Calculated properties

Formula & Symmetry & Case & Theory & Atomic volume [Å³/atom] & expt. \\
\hline
Fe3MgSn2 & P6/mmm & - & DFT-PBEsol & 17.0 & - \\
LuCuO$_2$ & R$\bar{3}$m, No. 166 & - & hybrid DFT (HSE06) & 14.7 & - \\
B$_2$NP & P$\bar{4}$m2, No. 115 & +2.4% equibiaxial strain in (110) & GFN1-xTB (tight binding) & 9.1 & - \\
TiTa$_2$NbC$_4$ & P4/mmm, No. 123 & - & DFT (r2SCAN) & 10.9 & - \\
ScPdIn$_2$ & P4/mmm, No. 123 & - & DFT (r2SCAN) & 19.8 & - \\
Zr2NiAl8 & P4/mmm & - & r2SCAN+SOC & 16.4 & - \\
KZrF$_5$ & Immm, No. 71 & -1.5% equibiaxial strain in (001) & SG4 & 20.1 & unstrained KZrF5 (P-1): volume 13.64 Å³/atom (293 K, diffraction) \\
FePtNi$_{10}$ & C2/m, No. 12 & -1.6% [010] uniaxial strain & SevenNet-0 (machine-learned potential) & 11.3 & - \\
In$_2$S$_3$ & C2/c, No. 15 & - & DFT (r2SCAN) & 23.1 & In2S3 (R-3c): volume 21.83 Å³/atom (diffraction) \\
B35 FeGe & - & -1.2% [1$\bar{1}$00] uniaxial strain & PET-OMat-S (machine-learned potential) & 14.3 & unstrained FeGe (P213): volume 12.89 Å³/atom (diffraction) \\
Ca2Ti2SnSiO10 & C2 & +1.5% biaxial strain in the (010) plane & DFT (r2SCAN) & 12.6 & - \\
LaZnGe2Si & I4mm & - & DFT (r2SCAN) & 20.2 & - \\
Ge$_{11}$Si$_5$ & P3m1, No. 156 & - & DFT-PBEsol & 21.8 & - \\
Ta$_3$In & P4/mmm, No. 123 & +0.8% [001] uniaxial strain & DFT-PBEsol & 18.4 & - \\
Ba2Au3Pb & Pmm2 & - & PET-MAD-S 1.6 (machine-learned potential) & 30.3 & - \\
BaAuSi & P6$_3$/mmc, No. 194 & - & BLYP & 29.6 & - \\